{"formula": "cubic silicon(IV) oxide (SiO2)", "sg": "Fd-3m", "case": "-2.4% [111] uniaxial strain", "xc": "DFT (LDA)", "computed direct gap Eg,dir [eV]": 6.641, "observed": "unstrained SiO2 (P42/mnm): optical gap 8.75 eV (single crystal, 290 K, optical absorption threshold)"}
{"formula": "AlYO3", "sg": "P3m1", "case": "at 10 GPa", "xc": "DFT-PBEsol", "remark": "doubtful", "computed direct gap Eg,dir [eV]": 3.584}
{"formula": "rhombohedral YInN2", "sg": "R-3m", "case": "at 4.5 GPa", "xc": "HSE06@PBE", "computed direct gap Eg,dir [eV]": 3.290}
{"formula": "monoclinic LaLuY2O6", "sg": "Pm", "case": "-3% [010] uniaxial strain", "xc": "DFT (LDA)", "computed direct gap Eg,dir [eV]": 3.715}